Calculated properties

- LaCo (#63): r²SCAN largest local moment 1.55 μB, magnetisation μ_0M 0.00 T, magnitude of the spin polarization at the Fermi level 0.00 %, energy gain of the FM state over the most stable alternative spin configuration -61.8 meV per magnetic atom
- Tc₃Pt (#194), slab: large: r²SCAN (remark: −0.83 eV on another face) oxygen adsorption energy calculated with the r²SCAN functional -1.62 eV
- KTaAs₂ (#119), no spin: r2SCAN+rVV10 formation energy from the elements -0.3 eV per atom
- MoTc₂B (#63), (010) surface plane, another cut: r²SCAN specific surface energy 3.2 J/m^2
- Sc₂B₃C (#69): r²SCAN mass per unit volume 3.93 g/cc, formation energy ΔE_cp relative to the most competing phases -23 meV per atom, cohesion energy 6.53 eV per atom, N(E_F) 0.22 per eV per atom
- Hf₇N (#194), (112̄0) surface plane: GGA-PBEsol specific surface energy 2.1 J/m^2
- ordered Sr₀.₅Ca₁.₅O₃ (#129): r2SCAN+rVV10 atomic volume 13 Å^3/atom
- Li2CuAlSiS5 (C2221): HSE theoretical E_gap 2.9 eV
- AuBeAl (#216): r²SCAN atomic volume 16 Å^3/atom
- Mg₂Zn₂Ta₂O₉ (#165): DD-r2SCANH with spin-orbit coupling theoretical E_gap 6.5 eV
- Na₁₈LiSr₂Mg₁₉RhBi₁₉ (#1), (001) surface plane: r²SCAN ΔE_ads of undissociated CH₄ at the r²SCAN level -0.10 eV
- CoGeTe (#61), (010) surface plane: RPBE E_ad of C using RPBE 3.68 eV, *CH₃ adsorption energy ΔE from RPBE 0.44 eV, energy of adsorption of C minus that of CH₃ using the Hammer–Hansen–Nørskov revised PBE (RPBE) functional 3.24 eV
- Lu2WO6 (P321): r²SCAN formation energy from the elements -3.2 eV per atom
- Lu₂N (#187): r²SCAN theoretical E_gap 0.0 eV
- CsTa₂₈Nb₁₆Bi₈ (#65): r²SCAN atomic volume 21 Å^3/atom
- ordered Ba₀.₂Sr₀.₈Te (#139): HSE theoretical smallest direct band-gap energy E_g,dir 2.36 eV, bandgap calculated with spin–orbit coupling (SOC) 2.03 eV
- Li₃Zn₂Be₂Al₃S₁₀ (#122): r²SCAN atomic volume 18 Å^3/atom
- RbMo₂HgSb₅ (#140), (001) surface plane: r²SCAN specific surface energy 0.1 J/m^2
- PbO (#129): HSE theoretical smallest direct band-gap energy E_g,dir 2.98 eV [experimental value: smallest direct gap 2.84 eV (300 K, optical absorption)]
- triclinic CuV₂O₆: r2SCAN+U+rVV10 compression modulus 97 GPa
- TiNi₃ (#194): r²SCAN shear elastic modulus 94 GPa, Young's modulus 246 GPa
- LiBiF₆ (#147): HSE06+D3 total magnetic moment per atom 0.0 μ_B/atom
- RbVF₄ (#189): r2SCAN+U mass per unit volume 3.61 g/cc, formation energy ΔE_cp relative to the most competing phases 20 meV per atom
- HfMo₂O₆ (#14), (111̄) surface plane: r²SCAN specific surface energy 1.4 J/m^2
- Ag24RuSb7O32 (C2), (001) surface: r²SCAN specific surface energy 0.7 J/m^2
- Ta₄Mo₂Re₂O₂₃ (#155): r2SCAN+rVV10 atomic volume 14 Å^3/atom
- ZrIrSi (#62), (210) surface plane: GGA-PBEsol specific surface energy 2.3 J/m^2
- Mg5Zn3WSi3O17 (P1): r²SCAN formation energy from the elements -2.6 eV per atom
- GaAlO3 (C2/m): r²SCAN theoretical E_gap 4.0 eV [experimental value: GaAlO3 (alloy, R-3c): band gap 6.45 eV (film, XPS energy-loss onset)]
- AlIrTa₂O₈ (#113): HSE theoretical E_gap 2.9 eV
- In₉Sn₇OTe₁₅ (#160): r2SCAN+rVV10 shear elastic modulus 14 GPa, Young's modulus 37 GPa
- LiGa₃O₂N₂ (#26): a calculation of effective masses (r2SCAN on HSE06's structure, without spin-orbit coupling) conduction-band density of states effective mass 0.27 m_e, hole density-of-states effective mass 2.06 m_e, ⟨m_h*⟩ 0.98 m_e, minimum interband spacing to the next-higher band over near-edge electron states 1.69 eV, minimum directional electron effective mass 0.26 m_e, electron effective mass in the heaviest direction 0.32 m_e